Calculated properties

DFT (r2SCAN) predicts that YC3O6H3 in No. 160 (remark: without LO-TO splitting) has a maximum zone-center phonon frequency (no LO-TO splitting) of 3070 cm-1.
hybrid DFT (HSE06) predicts that TiRhCuGa in F-43m (+1.2% biaxial strain in the (111) plane) (remark: without LO-TO splitting) has a maximum zone-center phonon frequency (no LO-TO splitting) of 242 cm-1.
DFT (r2SCAN) predicts that Ir4LaSr in No. 216 (remark: without LO-TO splitting) has a maximum zone-center phonon frequency (no LO-TO splitting) of 186 cm-1.
DFT (PBEsol) predicts that AlCdSbSe in No. 160 ((0001) plane strained biaxially by -2%) (remark: without LO-TO splitting) has a maximum zone-center phonon frequency (no LO-TO splitting) of 344 cm-1.
DFT (PBEsol) gives SnNiAuPd in No. 156 (remark: without LO-TO splitting) a maximum zone-center phonon frequency (no LO-TO splitting) of 252 cm-1.
HISS predicts that KNa2BiBr6 in R3 (-0.8% biaxial strain in the (0001) plane) (remark: without LO-TO splitting) has a maximum zone-center phonon frequency (no LO-TO splitting) of 170 cm-1.
DFT (r2SCAN) gives ordered NiSn1.25Ge0.75 in No. 215 (uniaxial [001] strain of +2.4%, laterally clamped) (remark: without LO-TO splitting) a maximum zone-center phonon frequency (no LO-TO splitting) of 209 cm-1.
DFT (PBEsol) predicts that Hg3Pt2Sr in No. 191 (remark: without LO-TO splitting) has a maximum zone-center phonon frequency (no LO-TO splitting) of 174 cm-1.
PET-MAD-S 1.6 (machine-learned potential) predicts that TiTlCsF6 in No. 149 (remark: without LO-TO splitting) has a maximum zone-center phonon frequency (no LO-TO splitting) of 573 cm-1.
DFT (LDA) predicts that Bi4P2S3 in No. 164 (constrained to the Bi4As2S3 lattice) (remark: without LO-TO splitting) has a maximum zone-center phonon frequency (no LO-TO splitting) of 260 cm-1.
DFT (r2SCAN) gives CdSn4SeTe4 in No. 160 (constrained to the Sn4GeSeTe4 lattice) (remark: without LO-TO splitting) a maximum zone-center phonon frequency (no LO-TO splitting) of 145 cm-1.
DFT (r2SCAN) predicts that In3P2As in No. 156 (remark: without LO-TO splitting) has a maximum zone-center phonon frequency (no LO-TO splitting) of 327 cm-1.
DFT (r2SCAN) predicts that RhBa4AsBrCl in No. 10 (uniaxial strain ε = +2% along [010]) (remark: without LO-TO splitting) has a maximum zone-center phonon frequency (no LO-TO splitting) of 150 cm-1.
DFT (r2SCAN) predicts that Ba4GeP in P4/mmm (+5.4% shear strain between [110] and [001]) (remark: without LO-TO splitting) has a maximum zone-center phonon frequency (no LO-TO splitting) of 189 cm-1.
HISS predicts that Cu2MgSiSeTe3 in No. 8 ((001) plane strained biaxially by +2.25%) (remark: without LO-TO splitting) has a maximum zone-center phonon frequency (no LO-TO splitting) of 394 cm-1.
DFT (PBEsol) gives ordered AlP0.5Sb0.5 in No. 31 (remark: without LO-TO splitting) a maximum zone-center phonon frequency (no LO-TO splitting) of 408 cm-1.
PET-OMat-S (machine-learned potential) gives TlNa2AsSe4 in No. 121 (remark: without LO-TO splitting) a maximum zone-center phonon frequency (no LO-TO splitting) of 274 cm-1.
DFT (PBEsol) predicts that NiAuSb2 in No. 164 (remark: without LO-TO splitting) has a maximum zone-center phonon frequency (no LO-TO splitting) of 202 cm-1.
DFT (PBEsol) gives Al2Ga2BAs5 in No. 160 ((10-10) plane strained biaxially by +1%) (remark: without LO-TO splitting) a maximum zone-center phonon frequency (no LO-TO splitting) of 613 cm-1.
DFT (PBEsol) gives Al6PAs2Sb3 in No. 156 ((0001) plane strained biaxially by +0.75%) (remark: without LO-TO splitting) a maximum zone-center phonon frequency (no LO-TO splitting) of 414 cm-1.
DFT (r2SCAN) gives PtFeF6 in No. 148 (remark: without LO-TO splitting) a maximum zone-center phonon frequency (no LO-TO splitting) of 514 cm-1.
B3LYP+SOC predicts that CdAg2SiSe4 in No. 121 (uniaxial strain ε = -1% along [001]) (remark: without LO-TO splitting) has a maximum zone-center phonon frequency (no LO-TO splitting) of 391 cm-1.
PET-OMat-S (machine-learned potential) gives YCaSbS in No. 160 (remark: without LO-TO splitting) a maximum zone-center phonon frequency (no LO-TO splitting) of 201 cm-1.
DFT (r2SCAN) predicts that NbW2Mo9 in Immm (-1.5% biaxial strain in the (010) plane) (remark: without LO-TO splitting) has a maximum zone-center phonon frequency (no LO-TO splitting) of 278 cm-1.
SevenNet-0 (machine-learned potential) predicts that hexagonal YSi2 (strained +3.6% in shear between [0001] and [1-100]) (remark: without LO-TO splitting) has a maximum zone-center phonon frequency (no LO-TO splitting) of 318 cm-1.
WC predicts that RbN3 in No. 166 (remark: without LO-TO splitting) has a maximum zone-center phonon frequency (no LO-TO splitting) of 2053 cm-1. As measured, RbN3 (I4/mcm) has a highest zone-centre phonon of 2008 cm⁻¹ (infrared).
DFT (r2SCAN) predicts that SnRu3CaGe in No. 187 (remark: doubtful; without LO-TO splitting) has a maximum zone-center phonon frequency (no LO-TO splitting) of 272 cm-1.
DFT (PBEsol) predicts that Zr3NbN4 in Pm-3m (remark: without LO-TO splitting) has a maximum zone-center phonon frequency (no LO-TO splitting) of 518 cm-1.
DFT (PBEsol) gives Al3Sc2La in No. 123 (remark: without LO-TO splitting) a maximum zone-center phonon frequency (no LO-TO splitting) of 276 cm-1.
DFT (PBEsol) gives Al4NbLa in No. 216 (remark: without LO-TO splitting) a maximum zone-center phonon frequency (no LO-TO splitting) of 426 cm-1.
DFT (PBEsol) gives Cd5MgTe6 in No. 21 (strained +1.5% in shear between [010] and [001]) (remark: without LO-TO splitting) a maximum zone-center phonon frequency (no LO-TO splitting) of 248 cm-1.
MACE-MPA-0 (machine-learned potential) predicts that PdCu6Ge in P-6m2 (remark: without LO-TO splitting) has a maximum zone-center phonon frequency (no LO-TO splitting) of 222 cm-1.